Ag1 Cl2 F4 Fr1 Sn1 [C2, No. 5]
functional: r2SCAN+SOC
remark: doubtful
m$_h$* (harmonic average over directions): 6.741 m_e

Cu2CdHfS4 [Fmm2]
functional: r2SCAN
m$_h$* (harmonic average over directions): 1.353 m_e

Pt1 S4 Se2 Sn2 [Cm, No. 8], 2D slab, 1 layer
functional: GLLB-SC
m$_h$* (harmonic average over directions): 0.433 m_e

Pb5CdS6 [C2/m]
functional: r2SCAN
m$_h$* (harmonic average over directions): 0.486 m_e

Ca1 Mg1 O16 P4 Sn2 [C2/m, No. 12]
functional: PBEsol
remark: doubtful
m$_h$* (harmonic average over directions): 2.033 m_e

Br3 Cl1 I2 Rb2 Te1 [Cm, No. 8]
functional: PBEsol
m$_h$* (harmonic average over directions): 1.051 m_e
arithmetic mean of the Voigt and Reuss shear moduli: 4.59 GPa
Young's modulus (Voigt–Reuss–Hill average): 12.04 GPa
maximum phonon frequency at Γ (simulation cell): 235.3 1/cm
ΔH$_{mix}$ relative to Rb$_2$TeBr$_4$I$_2$ (I4/m) and Rb$_2$TeCl$_4$I$_2$ (I4/m): 1.294 meV atom⁻¹
Poisson's ratio ν$_H$ in the Hill approximation: 0.310

In2 S4 Te1 [C2/m, No. 12]
functional: rev-vdW-DF2
m$_h$* (harmonic average over directions): 0.700 m_e

C4 Ca1 Cd1 N4 S4 [C2, No. 5]
functional: HSEsol
remark: doubtful
m$_h$* (harmonic average over directions): 4.298 m_e

Hf3Zr2S5Se5 [Cm]
functional: r2SCAN+rVV10
m$_h$* (harmonic average over directions): 0.305 m_e

Ga2AlPAs2 [Imm2]
functional: r2SCAN
m$_h$* (harmonic average over directions): 0.218 m_e

Cs2CaClI3 [Immm]
functional: r2SCAN+D3(BJ)
remark: doubtful
m$_h$* (harmonic average over directions): 1.635 m_e

Po1 Ra1 [Fm$\bar{3}$m, No. 225]
functional: PBEsol
m$_h$* (harmonic average over directions): 0.268 m_e
arithmetic mean of the Voigt and Reuss shear moduli: 14.41 GPa
Young's modulus (Voigt–Reuss–Hill average): 36.74 GPa
single-crystal elastic constant C11: 66.82 GPa
single-crystal elastic constant C12: 7.36 GPa

Ga2 In3 P5 [Imm2, No. 44]
functional: LDA
m$_h$* (harmonic average over directions): 0.133 m_e

Cd1 Hg1 Se5 Te3 Zn6 [Cm, No. 8]
functional: r2SCAN
m$_h$* (harmonic average over directions): 0.297 m_e
ΔH$_{mix}$ relative to CdHgZn$_6$Te$_8$ (Cm) and CdHgZn$_6$Se$_8$ (Cm): 25.54 meV atom⁻¹

As1 Nb1 O4 [P$\bar{1}$, No. 2], 2D slab, 1 layer
functional: r2SCAN+D3(BJ)
m$_h$* (harmonic average over directions): 1.933 m_e

double perovskite La$_2$CoPtO$_6$
functional: HISS
m$_h$* (harmonic average over directions): 0.834 m_e
largest single-site spin moment (m$_{max}$): 2.639 μB
observed: ordered moment = 2.8 μB (monoclinic double perovskite, for Co, 12 K, neutron powder diffraction)

gallium(I) chloride (GaCl) [C2/m, No. 12], 2D slab, 3 layers
functional: r2SCAN+D3(BJ)
m$_h$* (harmonic average over directions): 0.114 m_e

S5 Sc8 Se6 Te1 [P2/m, No. 10]
functional: r2SCAN+D3(BJ)
m$_h$* (harmonic average over directions): 0.352 m_e
ΔH$_{mix}$ relative to Sc$_4$Se$_3$Te$_3$ (R$\bar{3}$m) and Sc$_4$Se$_3$S$_3$ (R$\bar{3}$m): 21.31 meV atom⁻¹

Y6S3Te5Se [Cm]
functional: r2SCAN+rVV10
m$_h$* (harmonic average over directions): 0.601 m_e

H2 Se1 Sr2 [C2/m, No. 12]
functional: BEEF-vdW
remark: doubtful
m$_h$* (harmonic average over directions): 0.975 m_e

Na1 Nb1 O7 Sc1 V1 [P1, No. 1]
functional: PBEsol
remark: doubtful
m$_h$* (harmonic average over directions): 2.752 m_e

Hf2SiGeO8 [I-4m2]
functional: HSE06
m$_h$* (harmonic average over directions): 2.661 m_e
ΔH$_{mix}$ relative to HfSiO$_4$ (I41/amd) and HfGeO$_4$ (I41/amd): 5.968 meV atom⁻¹

Zn12SiGe5O24 [P1]
functional: PBEsol
remark: doubtful
m$_h$* (harmonic average over directions): 3.282 m_e

Al1 Cu3 Sc2 Se8 Si1 [P$\bar{4}$, No. 81]
functional: TASK
remark: doubtful
m$_h$* (harmonic average over directions): 4.438 m_e

Al4 As5 In3 P2 [Cm, No. 8]
functional: r2SCAN
m$_h$* (harmonic average over directions): 0.250 m_e
arithmetic mean of the Voigt and Reuss shear moduli: 39.05 GPa
Young's modulus (Voigt–Reuss–Hill average): 98.94 GPa
Poisson's ratio ν$_H$ in the Hill approximation: 0.267
empirical Vickers hardness estimate: 5.897 GPa
polycrystalline longitudinal sound velocity: 5.326 km/s

N1 O3 Sb1 Sr2 [Cmcm, No. 63]
functional: LDA
remark: doubtful
m$_h$* (harmonic average over directions): 0.700 m_e

Pt1 S6 Sn2 [C2/m, No. 12]
functional: rVV10
m$_h$* (harmonic average over directions): 0.472 m_e
arithmetic mean of the Voigt and Reuss shear moduli: 24.45 GPa
Young's modulus (Voigt–Reuss–Hill average): 61.15 GPa
Poisson's ratio ν$_H$ in the Hill approximation: 0.251

CuCd2GaS4 [I-42m]
functional: PBEsol
m$_h$* (harmonic average over directions): 0.439 m_e

CsRbLi2Mo2O8 [P3]
functional: PBEsol
remark: doubtful
m$_h$* (harmonic average over directions): 6.024 m_e

Cs1 Rb1 Sb2 Sr2 [P4mm, No. 99]
functional: r2SCAN
m$_h$* (harmonic average over directions): 0.858 m_e
arithmetic mean of the Voigt and Reuss shear moduli: 6.87 GPa
Young's modulus (Voigt–Reuss–Hill average): 18.07 GPa
ΔH$_{mix}$ relative to RbSrSb (P4/nmm) and CsSrSb (P4/nmm): 2.406 meV atom⁻¹
Poisson's ratio ν$_H$ in the Hill approximation: 0.315
polycrystalline longitudinal sound velocity: 2.612 km/s

Cd4 S1 Se2 Te1 [Cm, No. 8]
functional: r2SCAN
m$_h$* (harmonic average over directions): 0.285 m_e
ΔH$_{mix}$ relative to Cd$_2$SeS (Pmc21) and Cd$_2$TeSe (Pmc21): 14.50 meV atom⁻¹

Ga1 In7 Se8 [R3m, No. 160]
functional: r2SCAN+D3(BJ)
m$_h$* (harmonic average over directions): 0.230 m_e